Simulation summary

beta-MoGe2 [I4/mmm, no. 139] by N12-SX → theoretical band gap Eg 0.00 eV [experimental value: MoGe2 (phase not stated): band gap = 0 eV (metallic, no gap)]
Sn6SSe2Te3 [C2/m, no. 12] by r2SCAN meta-GGA → theoretical band gap Eg 0.00 eV
Ta2Sn2S7Se [P3m1, no. 156], shear strain of +3% between the [11-20] and [1-100] directions by HSE06 hybrid DFT → theoretical band gap Eg 0.00 eV
HfNb2WC4 [R3m] by HSE06 hybrid DFT → theoretical band gap Eg 0.00 eV
Sr2PdH4 [I4/mmm, no. 139] by DSH → theoretical band gap Eg 1.65 eV
Nb2Ru [I4/mmm, no. 139] by r2SCAN+rVV10 → theoretical band gap Eg 0.00 eV
ZrSiO4 [R-3m, no. 166] by PBE0@PBE → theoretical band gap Eg 4.01 eV [experimental value: ZrSiO4 (I41/amd): band gap = 7.1 eV (estimate from synchrotron-excited luminescence spectra)]
Cu2CdTiSe4 [Fmm2] by DFT-LDA → theoretical band gap Eg 0.46 eV
Ga6NP5 [P3m1, no. 156], +1% (0001) biaxial strain by HSE06 hybrid DFT → theoretical band gap Eg 0.46 eV
UN2O4Br4 [P-1] by HSE06+D3(BJ) → theoretical band gap Eg 2.44 eV
NaSrRhF6 [P312, no. 149] by PBEsol+DMFT (remark: doubtful: the differences between the cells may be largely numerical noise or rounding) → theoretical band gap Eg 1.33 eV
CuNbO3 [P2_1/c, no. 14], -1% (001) biaxial strain by mBJ → theoretical band gap Eg 0.42 eV [experimental value: unstrained CuNbO3 (monoclinic, C2/m): band gap = 2.0 eV]
TiSn3Se8, nanosheet, ΔL/L0 = +1.5% along the in-plane direction orthogonal to a shortest lattice vector, other dimensions clamped by MS0 → theoretical band gap Eg 0.25 eV
MnCr6Al5 [Cmmm] by DFT (PBEsol) (remark: doubtful) → theoretical band gap Eg 0.00 eV
InAlAs2 [P3m1] by DD-RSH-CAM → theoretical band gap Eg 1.27 eV
La4GeSi3 [Pmm2, no. 25], +0.75% (001) biaxial strain by HSE06 hybrid DFT → theoretical band gap Eg 0.00 eV